When LiVMoO₆ (lithium vanadium molybdenum oxide) in Cm is calculated with r2SCAN+U, the V/N is 11.6 Å³ per atom.

When ZrFeOF₅ in Pmc2₁ is calculated with DFT-PBE, the V/N is 13.9 Å³ per atom.

When Fe₂O₃ (iron oxide) in C2/c is calculated with r2SCAN+U, the V/N is 11.0 Å³ per atom. Measurements on it find a volume of 10.07 Å³/atom (293 K, diffraction).

When Rb3TlLa2O4 in R-3m (no spin) is calculated with DFT (r2SCAN), the V/N is 23.6 Å³ per atom.

When intermetallic YPtCd₂ in Fm-3m is calculated with DFT (r2SCAN), the V/N is 20.0 Å³ per atom.

When NaMn₂AlO₆ (sodium manganese aluminum oxide) in R3 is calculated with DFT (r2SCAN), the V/N is 9.4 Å³ per atom.

When CaCO3 in P3221 is calculated with DFT (r2SCAN), the V/N is 11.8 Å³ per atom. Measurements on CaCO3 (R-3c) find a volume of 12.22 Å³/atom (diffraction).

When K2CdSn in P63/mmc is calculated with DFT (r2SCAN), the V/N is 35.9 Å³ per atom.

When BPH₃F₅ in P1 is calculated with r2SCAN+D4, the V/N is 10.8 Å³ per atom.

When SrOs₃Ir₃As₄ (strontium osmium iridium arsenide) in P-6m2 is calculated with DFT-PBE, the V/N is 16.2 Å³ per atom.

When intermetallic MgAgPb in F-43m is calculated with DFT (r2SCAN), the V/N is 24.3 Å³ per atom.

We ran DFT (r2SCAN) on Re₆BeB₂ (rhenium beryllium boride) in I4/mcm and found that its V/N is 11.7 Å³ per atom.

We ran r2SCAN+U on KAgV2O6 in C2 and found that its V/N is 15.8 Å³ per atom.

When intermetallic CrAl₈ in P6₃/mcm is calculated with DFT (r2SCAN), the V/N is 15.5 Å³ per atom.

We ran DFT (r2SCAN) on Ti₄MoSi₃ (titanium molybdenum silicide) in I4/mcm and found that its V/N is 15.2 Å³ per atom.

When K2CuSb in Cmcm is calculated with DFT (r2SCAN), the V/N is 32.5 Å³ per atom.

When Li₂Mn₂P₃O₁₂ in P2₁/c is calculated with r2SCAN+U, the V/N is 11.0 Å³ per atom.

When EuMnO₂ (europium manganese oxide) in P4/mmm is calculated with DFT (r2SCAN), the V/N is 13.2 Å³ per atom.

When intermetallic SrAu₂ in Fd-3m is calculated with DFT (r2SCAN), the V/N is 23.0 Å³ per atom. Measurements on SrAu2 (Imma) find a volume of 24.15 Å³/atom (diffraction).

When LiMn₄CrO₆ (lithium manganese chromium oxide) in C2 is calculated with r2SCAN+U, the V/N is 10.2 Å³ per atom.

When 1T-GeS₂ in P-3m1 (spin-restricted) is calculated with HSE06+D3, the V/N is 18.7 Å³ per atom. When GeS2 (I-42d) is measured, the volume is 22.88 Å³/atom (diffraction).

We ran DFT (r2SCAN) on LuMn4P2 in P42/mnm and found that its V/N is 14.0 Å³ per atom.

We ran r2SCAN+rVV10 on CsLaO₂ (cesium lanthanum oxide) in P-3m1 and found that its V/N is 21.8 Å³ per atom.

We ran hybrid DFT (HSE06) on Li₂S₂ (lithium sulfide) in I4/mcm and found that its V/N is 20.6 Å³ per atom.

When NaMn₂O₃ (sodium manganese oxide) in Immm is calculated with DFT (r2SCAN), the V/N is 10.5 Å³ per atom.

When intermetallic Ni₉Sn in P4/mmm is calculated with DFT (r2SCAN), the V/N is 11.3 Å³ per atom.

When TlAuS₂ (thallium gold sulfide) in Pnnm is calculated with DFT (r2SCAN), the V/N is 26.5 Å³ per atom.

We ran DFT (r2SCAN) on LiFeNiGe (lithium iron nickel germanide) in F-43m and found that its V/N is 11.9 Å³ per atom.

When UReB₃ (uranium rhenium boride) in P6₃/mmc is calculated with DFT (r2SCAN), the V/N is 11.3 Å³ per atom. Experimentally, UReB3 (P63/mmc) has a volume of 11.40 Å³/atom (diffraction).

When (C₆H₈N₂)(I₂) in C2/m is calculated with r2SCAN+D4, the V/N is 14.0 Å³ per atom.

We ran DFT (r2SCAN) on NaMn₅O₈ (sodium manganese oxide) in Cm and found that its V/N is 11.1 Å³ per atom.

We ran DFT (r2SCAN) on intermetallic Ca₁₂Ni₂Sn₃ in I4/mmm and found that its V/N is 30.3 Å³ per atom.